Computed values

| Formula | Space group | System | Method | Remark | Result | experiment |
|---|---|---|---|---|---|---|
| ZrPt2S6 | C2/m | -0.5% uniaxial strain along [010] | HSE06+D3 | - | cell volume per atom 20.3 Å^3/atom | - |
| Nb5Si3 (pentaniobium trisilicide) | I4/mcm | -3.6% biaxial (110) strain at constant perpendicular cell length | PBEsol | - | mean density of states in a window of roughly ±0.4 eV centred on E_F 0.410 states/eV per atom; E(ε) − E(0) 69.01 meV atom⁻¹; ⟨σ_∥⟩ (tension positive) -21.11 GPa | - |
| Kr | Im-3m | at 2 GPa | rVV10 | doubtful | direction-averaged hole mass m_h (harmonic mean) 1.214 m_e | - |
| AlIrBaO6 | P-31m | - | vdW-DF | doubtful: it includes the strain energy of another functional's geometry | energy difference ΔE with respect to the P312 ordered configuration 180.5 meV atom⁻¹ | - |
| CaP4 | P21/c | - | PET-OMAD-S+D3(BJ) (machine-learned potential) | - | softest optical mode frequency at q = 0 (negative if unstable) 69.45 1/cm | - |
| CsDySe2 | R-3m | - | PBEsol | doubtful | mean density of states in a window of roughly ±0.2 eV centred on E_F 1.508 states/eV per atom | - |
| Cd5Mg2S5Se2 | Cm | - | r2SCAN | - | unit cell dimension a 13.80 Å; unit cell dimension b 4.169 Å; c lattice constant 12.46 Å; mass density 4.320 g cm⁻³; mean nearest-neighbour distance 2.515 Å; lattice angle β of the conventional cell 95.40 ° | - |
| Co8V3Ti | P-4m2 | - | r2SCAN | - | calculated band gap E_g 0.00 eV | - |
| BiO2 (dibismuth tetroxide) | C2/c | +1% biaxial strain parallel to (001) | r2SCAN | - | unit cell dimension a 12.54 Å; unit cell dimension b 5.233 Å; c lattice constant 5.560 Å; mass density 9.241 g cm⁻³; mean nearest-neighbour distance 2.120 Å; distance from bismuth to the closest atom in its first coordination shell 2.105 Å | BiO2 (C2/c): a = 12.367, b = 5.118, c = 5.567 Å (powder diffraction, on the paper's own axes) |
| Ti5RuFe4 | P4/mmm | - | BEEF-vdW | - | cell volume per atom 13.3 Å^3/atom | - |
| Pd6MnTa | P4/mmm | - | r2SCAN | - | speed of sound (shear waves, polycrystal) 2.666 km s⁻¹; Θ_D (elastic) 359.4 K | - |
| Bi2SiN2O2 | P-3m1 | in the Bi2CN2O2 lattice | HSE06 | - | average electron effective mass 0.64 m_e | - |
| In3AgNiRh | Amm2 | -2% biaxial strain parallel to (001) | BEEF-vdW | doubtful | E(ε) − E(0) 7.455 meV atom⁻¹ | - |
| Ca2YTe3 | P-3m1 | - | PBEsol | - | elastic constant C33 73.98 GPa; elastic constant C44 41.29 GPa; ν (Hill average) 0.254; longitudinal sound velocity v_l (polycrystalline) 4.110 km s⁻¹; speed of sound (shear waves, polycrystal) 2.360 km s⁻¹; Θ_D (elastic) 251.8 K | - |
| W4SeTe7 | Pm | - | r2SCAN+rVV10 | - | mean bond length between the W site and its 6 nearest neighbours 2.703 Å | - |
| Sn3Ge12Si | P3m1 | - | MACE-MPA-0 (machine-learned potential) | - | cell volume per atom 25.3 Å^3/atom | - |